First-principles data

Task: estimate the PBEsol result for α-Ga2O3 in R-3c, rhombohedral.
Answer: bulk modulus B0 219 GPa
In the lab, it shows a bulk modulus of 220 GPa (powder, synchrotron X-ray diffraction in a diamond-anvil cell).

Task: estimate the PBEsol result for antiperovskite PbSr3O in Pm-3m, cubic.
Answer: unit-cell edge length a 5.125 Å, calculated density 5.996 g/cm3, average nearest-neighbor distance 2.775 Å and Pb–neighbour distance averaged over the 12 closest atoms 3.624 Å
In experiments on it, a = 5.15 Å (antiperovskite).

Task: estimate the PBE result for AlRu3 in Pm-3n, cubic (remark: doubtful).
Answer: density of states within about 0.2 eV of the Fermi energy 1.168 states/eV per atom

Q: What does MS2 give for cubic SrF2 in Fm-3m?
A: The atomic volume is 16 Å³/atom.
In experiments on it, the volume is 15.54 Å³/atom (diffraction).

Q: What does PBE give for SnGaSrH in P3m1, trigonal (+0.8% isotropic strain within the (0001) plane)?
A: The atomic volume is 23 Å³/atom.
In the lab, unstrained SnGaSrH (P3m1) shows a volume of 22.59 Å³/atom (diffraction).

Task: estimate the r2SCAN result for B6P in R-3m, rhombohedral (-1.2% isotropic strain within the (0001) plane).
Answer: E(ε) − E(0) 5.056 meV atom⁻¹ and ⟨σ∥⟩ (tension positive) -7.010 GPa

Q: What does PBEsol give for cubic GaAs?
A: The atomic volume is 23 Å³/atom.
Experiment gives GaAs (F-43m) a volume of 22.59 Å³/atom (diffraction).

Q: What does PBEsol give for NaN3 in R-3m, rhombohedral (pressurized to 10 GPa)?
A: The lowest optical phonon frequency at Γ (imaginary shown as negative) is 156.7 cm^-1.

Task: estimate the PBEsol result for ordered Mg0.5Zn0.5O in R3m, rhombohedral (-0.75% isotropic strain within the (0001) plane).
Answer: unit-cell edge length a 3.207 Å, c 15.78 Å, calculated density 4.314 g/cm3, average nearest-neighbor distance 1.962 Å, shortest Zn–neighbor distance in the first coordination shell 1.964 Å and maximum first-shell Zn–neighbour separation r_max 1.977 Å

Task: estimate the r2SCAN result for blue gold (In2Au) (pressurized to 8 GPa).
Answer: electron-phonon coupling constant λ 0.288 and 300 K electron mean free path 23.14 nm

Q: What does PET-OMAD-S (machine-learned potential) give for ordered In0.5Al0.5N in R3m, rhombohedral?
A: The elastic constant C44 is 57.91 GPa, the VRH Poisson's ratio is 0.303, the calculated Vickers hardness (empirical relation) is 10.85 GPa, the polycrystalline longitudinal sound velocity is 6.823 km/s, the transverse elastic wave velocity in the polycrystal is 3.627 km/s and the Debye temperature (elastic) is 514.4 K.

Task: estimate the LDA result for vacancy-ordered double perovskite Cs2TeI6.
Answer: atomic volume 42 Å³/atom

Q: What does SevenNet-0 (machine-learned potential) give for ordered Ta0.5Nb0.5C in P-3m1, trigonal?
A: The lowest optical phonon frequency at Γ (imaginary shown as negative) is 57.84 cm^-1.

Q: What does PET-OMat-S (machine-learned potential) give for AlAgRuTa in I-4m2, tetragonal?
A: The formation enthalpy is 0.0 eV atom⁻¹.

Q: What does PET-OMat-S (machine-learned potential) give for Cu2BeS2 in I4/mmm, tetragonal?
A: The formation enthalpy is 0.3 eV atom⁻¹.

Task: estimate the PBEsol result for CdTi in P4/nmm, tetragonal (+2% isotropic strain within the (001) plane) (remark: doubtful).
Answer: E(ε) − E(0) 6.522 meV atom⁻¹

Q: What does r2SCAN give for Zn2CaSb2 in P-3m1, trigonal (+2% isotropic strain within the (0001) plane) (remark: doubtful)?
A: The density of states within about 0.2 eV of the Fermi energy is 0.027 states/eV per atom.

Task: estimate the PBE+SOC result for cubic SnMg2 (remark: doubtful).
Answer: density of states within about 0.2 eV of the Fermi energy 0.090 states/eV per atom

Q: What does PBEsol give for ordered Ge0.25Si0.75 in P-4m2, tetragonal?
A: The elastic constant C33 is 146.5 GPa, the elastic constant C44 is 71.38 GPa, the VRH Poisson's ratio is 0.224, the calculated Vickers hardness (empirical relation) is 8.967 GPa, the polycrystalline longitudinal sound velocity is 7.269 km/s and the transverse elastic wave velocity in the polycrystal is 4.335 km/s.

Q: What does PBE0@PBE give for GaSrGeH in P3m1, trigonal (+1% isotropic strain within the (0001) plane) (remark: doubtful: the step to a band edge, which was taken from another method's bands, may not hold here)?
A: The calculated lowest direct bandgap is 1.548 eV.

Task: estimate the PET-OMAD-S+D3(BJ) (machine-learned potential) result for InAlO3 in R3m.
Answer: bulk modulus B0 199 GPa

Task: estimate the Tersoff (force field) result for wurtzite GaN in P6_3mc, hexagonal (-2% isotropic strain within the (0001) plane).
Answer: E(ε) − E(0) 12.35 meV atom⁻¹ and ⟨σ∥⟩ (tension positive) -8.880 GPa

Q: What does vdW-DF-cx give for HfNiGe in F-43m?
A: The calculated lowest direct bandgap is 1.280 eV.

Q: What does LDA give for Li in Im-3m?
A: The density of states within about 0.2 eV of the Fermi energy is 0.486 states/eV per atom and the Fermi-surface average of vF is 8.117 10⁵ m/s.

Task: estimate the GW (G0W0@PBE) result for ordered Mg0.5Hg0.5S in P-4m2, tetragonal (uniaxial [001] strain of -2%).
Answer: calculated energy gap 2.0 eV

Q: What does PBE give for ordered Mg0.5Zn0.5Se in P3m1, trigonal?
A: The electron band mass is 0.13 m_0.

Q: What does revPBE give for zinc-blende BP in F-43m (-1% uniaxial strain along [111])?
A: The E(ε) − E(0) is 1.498 meV atom⁻¹ and the longitudinal stress in uniaxial tension (+) or compression (−) is -4.083 GPa.

Q: What does PBEsol give for ordered K1.25Na0.75O in P-43m, cubic?
A: The calculated density is 2.407 g/cm3, the average nearest-neighbor distance is 2.622 Å, the unit-cell edge length a is 6.097 Å, the Na–neighbour distance averaged over the 4 closest atoms is 2.622 Å and the K–neighbour distance averaged over the 4 closest atoms is 2.651 Å.

Q: What does PW91 give for β-LiAl in Fd-3m (+3% uniaxial strain along [111])?
A: The ρλ product along [001] is 25.18 10⁻¹⁶ Ω m², the E(ε) − E(0) is 4.390 meV atom⁻¹ and the longitudinal stress in uniaxial tension (+) or compression (−) is 3.007 GPa.

Task: estimate the PET-OMAD-S (machine-learned potential) result for InGaSbP3 in P3m1.
Answer: elastic constant C44 27.12 GPa, VRH Poisson's ratio 0.375, polycrystalline longitudinal sound velocity 3.979 km/s, transverse elastic wave velocity in the polycrystal 1.782 km/s and Debye temperature (elastic) 206.3 K

Q: What does rigid-ion Morse (force field) give for lime (CaO) (pressurized to 10 GPa)?
A: The atomic volume is 13 Å³/atom.
In the lab, CaO (Fm-3m) at ambient pressure shows a volume of 13.95 Å³/atom (298 K, diffraction).

Task: estimate the MACE-MPA-0 (machine-learned potential) result for NbTiCP in P4/mmm, tetragonal (remark: without LO-TO splitting).
Answer: highest phonon wavenumber at q = 0 (without LO–TO splitting) 391 cm^-1